[PBEsol] OsSb2 (Pnnm), -1% uniaxial strain along [100] (remark: without LO-TO splitting): highest Γ-point phonon frequency = 236 1/cm
[PBE+D3] GaHgTe2 (P-6m2): calculated VBM–CBM gap = 0.00 eV
[HSE06] Sc2O3 (R-3c): calculated minimum direct energy gap = 6.215 eV [expt.: Sc2O3 (Ia-3): band gap = 6.0 eV (approximate)]
[r²SCAN] HfW2TiO8 (P2/m), +1.2% biaxial strain in the (001) plane: volume per atom = 11.5 Å³/atom
[r2SCAN+rVV10] Ge3Si (P-6m2), -2% uniaxial strain along [0001]: calculated minimum direct energy gap = 0.439 eV
[PBE] GaK2NaP2 (Ibam), ε_[010] = +3%, uniaxial: conduction-band effective mass = 0.17 m0
[LAK] PtMn3 (Pm-3m), on the lattice of PtNi3: DOS within ~0.2 eV of EF = 0.689 states/eV per atom, DOS spin polarization near EF = -34.87 %, max. atomic spin moment ms = 3.687 Bohr magnetons [expt.: PtMn3 (Pm-3m): ordered moment = 3 μB (for Mn, give or take 0.3, at 77 K, by neutron diffraction, on a powder)]
[PBE+U] F4Li2Mn (Cmmm), -2% (001) biaxial strain: max. atomic spin moment ms = 4.684 Bohr magnetons
[PBEsol] Mg3Bi (Pm-3m) (remark: doubtful): avg. Fermi velocity vF = 9.963 10⁵ m/s, Hill-averaged shear modulus GH = 10.68 GPa, isotropic Young's modulus in the Voigt–Reuss–Hill (VRH) scheme = 29.59 GPa, elastic stiffness constant C44 = 12.31 GPa, VRH Poisson's ratio = 0.385, longitudinal acoustic velocity (polycrystalline average) = 3.412 km/s
[PBE] V2O5 (I4/mmm): DOS within ~0.2 eV of EF = 0.302 states/eV per atom
[PBEsol] GeO3S (P21/m): conduction-band effective mass = 0.77 m0
[r²SCAN] KLaO6Ru2 (I-42m): DOS within ~0.2 eV of EF = 0.271 states/eV per atom, DOS spin polarization near EF = -91.72 %, max. atomic spin moment ms = 1.401 Bohr magnetons
[r²SCAN] zincblende BiGa, ε_[001] = +0.8%, uniaxial: E_strained − E_unstrained = 0.265 meV atom⁻¹, uniaxial stress (tension positive) = 0.338 GPa
[PBE] Cu2FeSe4Sn (Fmm2), -0.8% (100) biaxial strain: cell length a = 8.204 Å, unit-cell edge length b = 8.090 Å, c lattice constant = 11.26 Å, theoretical density = 5.489 g/cm^3, mean nearest-neighbour distance = 2.442 Å, minimum first-shell distance around Se = 2.405 Å [expt.: unstrained Cu2FeSe4Sn (tetragonal, I-42m): density = 5.63 g/cm³ (X-ray density)]
[PBEsol] AuS2Sb (P3m1), external pressure of 0.5 GPa: cell length a = 4.446 Å, c lattice constant = 5.826 Å, theoretical density = 6.373 g/cm^3, mean nearest-neighbour distance = 2.434 Å, minimum first-shell distance around S = 2.433 Å, distance from S to its farthest first-shell neighbor = 2.626 Å
[HSE06@PBE] InGaPAs (Pm), +1.2% biaxial strain in the (100) plane: calculated minimum direct energy gap = 1.130 eV
[HSE06@PBE] InAlN2 (P3m1), +1% uniaxial strain along [0001]: calculated minimum direct energy gap = 1.962 eV [expt.: Al0.5In0.5N (alloy, wurtzite, P63mc): optical gap = 2.56 eV (film, sputtered on sapphire, degenerate n-type 10^20-10^21 cm-3, Burstein-Moss shifted)]
[PBEsol] Hf2ZrGeO8 (P-4m2): E_f = -3.01 eV atom⁻¹
[PBE] ordered Ge0.75Si1.25C (Pm), -0.8% (100) biaxial strain (remark: doubtful): E_strained − E_unstrained = 0.951 meV atom⁻¹
[PET-OMat-S (machine-learned potential)] FeTe2Zr6 (P-62m), ε_[1-100] = +3%, uniaxial: E_strained − E_unstrained = 6.504 meV atom⁻¹, uniaxial stress (tension positive) = 3.253 GPa
[Stillinger-Weber (force field)] ordered Cd0.75Zn0.25S (P-43m), +0.5% (001) biaxial strain: volume per atom = 23.7 Å³/atom
[r²SCAN] In3AlP3As (P3m1), +0.75% uniaxial strain along [0001]: hole eff. mass (directional harmonic avg.) = 0.215 m0, E_strained − E_unstrained = 0.556 meV atom⁻¹, uniaxial stress (tension positive) = 0.974 GPa
[GW (G₀W₀@PBE)] cubic perovskite PbSnO3 (Pm-3m), at 7.5 GPa: calculated VBM–CBM gap = 3.26 eV [expt.: PbSnO3 (Fd-3m) at ambient pressure: band gap = 2.8 eV (powder, UV-vis diffuse reflectance)]
[LDA] Ag3Ni (P4/mmm), ε_[110] = -1.5%, uniaxial: lowest zone-center optical phonon frequency (negative if imaginary) = 95.17 1/cm